First-principles data

formula  space group  case  theory  remark  highest phonon wavenumber at q = 0 (without LO–TO splitting) [cm-1]  measured
CdHgSb  F-43m  -  PET-OMat-S (machine-learned potential)  without LO-TO splitting  90  -
Rb2PtCl4  P4/mmm  on the lattice of Cs2PtCl4  PET-OMAD-S (machine-learned potential)  without LO-TO splitting  330  -
NbTaC2  P-6m2  -  PET-OMAD-S (machine-learned potential)  without LO-TO splitting  675  -
ZnSiPSb  Pmm2  -  PET-OMat-S (machine-learned potential)  without LO-TO splitting  389  -
Ir2TiZn  Fm-3m  under biaxial strain of -2.4% in the (111) plane, other dimensions fixed  PBE  without LO-TO splitting  269  -
SiGe3N4O2  P1  -  PBE  without LO-TO splitting  955  -
Zn2CaO3  P3m1  -  rigid-ion Morse (force field)  without LO-TO splitting  697  -
TlIr2Ge2  P-3m1  -  PET-OMat-S (machine-learned potential)  without LO-TO splitting  270  -
NbTa3C4  Pmmm  -  PET-OMAD-S (machine-learned potential)  without LO-TO splitting  661  -
TiGe  P63/mmc  -  MACE-MPA-0 (machine-learned potential)  without LO-TO splitting  282  -
Al2YN3  P3m1  -  CHGNet 0.3.0+D3(BJ) (machine-learned potential)  without LO-TO splitting  760  -
Cd4SSeTe2  Pm  -  Stillinger-Weber (force field)  without LO-TO splitting  339  -
C11b MoSi2  -  pressurized to 12 GPa  PET-OMAD-S (machine-learned potential)  without LO-TO splitting  444  MoSi2 (I4/mmm) at ambient pressure: highest zone-centre phonon 440 cm⁻¹ (Raman scattering)
Ag8YK  C2/m  -  PBE  without LO-TO splitting  167  -
In2SeS  -  sheet  PET-MAD-S 1.6+D3(BJ) (machine-learned potential)  without LO-TO splitting  286  -
TiHfPb2O6  P4mm  -  MACE-MPA-0 (machine-learned potential)  without LO-TO splitting  720  -